Calculated properties

Formula, Space group, System, Method, Remark, Result, experiment
Cd2 Se2 Te1 Zn1 (11-20), "P3m1, trigonal", thickness t = 8.8 Å, PBE, -, surface formation energy 0.25 J/m2, -
Al1 As1 In1 P1 (11-20), "R3m, rhombohedral", thickness t = 8.1 Å, HSE06@PBE, -, theoretical band gap E_g 1.92 eV, -
NiB, -, "(001) film, about 9 Å thick, with C for the outermost B", PBE, -, D(E) averaged from about 0.2 eV below to about 0.2 eV above E_F 0.544 states/eV per atom, -
W2Re, Fmmm, "(001) surface, 6.6 Å film", revPBE, -, electron work function 4.48 eV, -
Ge1 Ni2 Si1 (010), "P21/m, monoclinic", thickness t = 8.5 Å, r2SCAN, -, theoretical band gap E_g 0.00 eV, -
Ge4 Pb1 Si2 Sn1, "Pm, monoclinic", -, LDA, -, ΔH_mix relative to SnSi3Ge4 (Amm2) and SnPb3Ge4 (Amm2) 47.00 meV atom⁻¹; maximum phonon frequency at Γ (simulation cell) 382.3 1/cm, -
Au1 Sc1 Si1, "P-62m, hexagonal", -, r2SCAN, doubtful: it includes the strain energy of another functional's geometry, heat of formation -0.80 eV per atom, -
CuAu-ordered Ga2PAs, -, -, HSE06@PBE, -, theoretical largest gap near E_F 1.806 eV; theoretical ε(lowest unoccupied) − ε(highest occupied) 1.806 eV, "Ga2PAs (alloy, F-43m): band gap 2.0 eV (300 K)"